| Compound | Space group | System | Functional | Remark | Result | measured |
|---|---|---|---|---|---|---|
| WMoS2Se2 | Cm | -0.75% biaxial strain in the (100) plane | GFN1-xTB (tight binding) | doubtful: it relaxed to a cell whose proportions differ from the given one's by over 8% | mean electron effective mass 1.17 m_e | - |
| alpha-caesium tin iodide | - | - | DFT (PBEsol) | - | bulk modulus 18 GPa | - |
| rhombohedral K5Cl4Br | R-3m | - | PET-OMat-S (machine-learned potential) | - | volume 33.5 Å³/atom | - |
| tetragonal LiMg6MnO8 | P4/mmm | - | PBE+U | - | formation energy -2.82 eV/atom | - |
| GeSb2Te4 | - | sheet | DFT (PBEsol) | - | calculated smallest direct gap 0.535 eV | - |
| tetragonal AsGa2AlP4 | P-4m2 | - | DFT (LDA) | - | volume 20.8 Å³/atom | - |
| TaNbCN | P4/mmm | - | SCAN | - | calculated band gap 0.00 eV | - |
| 3R-tungsten(IV) sulfide | R3m | - | rev-vdW-DF2 | - | formation energy -0.97 eV/atom | WS2 (hexagonal, P63/mmc): formation enthalpy -259.4 kJ/mol, or -0.8962 eV/atom (298 K) |
| monoclinic MgSc2GeO6 | P21/c | pressure: 10 GPa | DFT (r2SCAN) | - | lattice constant a 4.939 Å; lattice constant b 5.280 Å; lattice constant c 8.769 Å; density 4.947 g/cm³; mean distance to the nearest neighbour 1.914 Å; shortest distance from O to its first shell of neighbours 1.848 Å | - |
| tetragonal PtCu | P4mm | uniaxial [100] strain of -1.5% | PET-OMAD-S (machine-learned potential) | - | volume 13.2 Å³/atom | - |
| trigonal Al3P2As | P3m1 | uniaxial [0001] strain of +1% | TPSS | - | calculated smallest direct gap 2.099 eV | - |
| GaAl2Bi3 | Imm2 | - | DFT (r2SCAN) | - | formation energy -0.01 eV/atom | - |
| orthorhombic Sn2ZrTiO6 | Pmm2 | uniaxial [001] strain of +3% | GLLB-SC | - | calculated band gap 2.92 eV | - |
| orthorhombic MgZnO2 | Cmmm | - | rigid-ion Morse (force field) | - | lowest optical phonon at the zone centre (negative if imaginary) 62.31 cm⁻¹ | - |
| baddeleyite (zirconium(IV) oxide) | - | - | r2SCAN+rVV10 | - | volume 11.7 Å³/atom | volume 11.88 Å³/atom (diffraction) |
| orthorhombic CoAg3 | Pmm2 | +3% [100] uniaxial strain, lateral dimensions fixed | PW91 | - | density of states within about 0.2 eV of the Fermi level 0.981 states/eV per atom; spin polarisation near the Fermi level -74.49 %; largest spin moment on one atom 1.819 μB | - |
| rhombohedral TiWCN | R3m | - | PET-OMAD-S (machine-learned potential) | - | formation energy -0.82 eV/atom | - |
| cubic perovskite lanthanum aluminium oxide | - | - | LAK | doubtful | hole mass (harmonic mean over directions) 0.928 m_e | - |
| tetragonal YTi2NbO8 | I-4 | fixed YSi2NbO8 cell | DFT (LDA) | - | calculated smallest direct gap 2.668 eV | - |
| orthorhombic TaVN2 | Pmm2 | - | DFT (PBEsol) | - | volume 9.6 Å³/atom | - |
| fluorite-type cobalt disilicide | Fm-3m | - | PW91 | without LO-TO splitting | highest zone-center phonon frequency 327 cm-1 | - |
| BaGeZr2O6 | Pmm2 | - | SevenNet-l3i5 (machine-learned potential) | without LO-TO splitting | highest zone-center phonon frequency 680 cm-1 | - |
| monoclinic VW2MoSi8 | P2/m | (010)-plane biaxial strain: -1% | DFT (PBE) | - | volume 13.3 Å³/atom | - |
| monoclinic Ga2Al2As3Sb | Pm | - | GW (G0W0@PBE) | - | calculated smallest direct gap 1.323 eV | - |
| orthorhombic SrCaZr2O6 | Imm2 | - | LDA+U | - | calculated smallest direct gap 3.635 eV | - |
| GeS (germanium(II) sulfide) | - | freestanding sheet, fixed GeSe cell | rev-vdW-DF2 | - | ionization energy 5.42 eV | - |
| trigonal Hf3S3Te2Se | P31m | uniaxial [11-20] strain of +1% | PBE+D3(BJ) | doubtful | density of states within about 0.2 eV of the Fermi level 0.084 states/eV per atom | - |
| monoclinic PdNiSi2 | P21 | uniaxial [001] strain of -0.75% | DFT (LDA) | - | volume 12.3 Å³/atom | - |
| hexagonal AuNiO2 | P63/mmc | +3% [1-100] uniaxial strain, lateral dimensions fixed | DFT (PBEsol) | - | net magnetic moment 0.21 μB/atom | - |
| MoSe2 (molybdenum(IV) selenide) | - | freestanding sheet | HSE06@PBE | - | calculated smallest direct gap 2.095 eV | - |
| tetragonal BaRhAgAs2 | I-4m2 | (001)-plane biaxial strain: -3% | DFT (PBEsol) | - | density of states within about 0.2 eV of the Fermi level 0.810 states/eV per atom; energy relative to the unstrained cell 6.486 meV/atom; mean in-plane stress, positive in tension -1.562 GPa | - |
| SrBaHf2O6 | Fm-3m | - | SCAN | doubtful: it includes the strain energy of another functional's geometry | formation energy -3.74 eV/atom | - |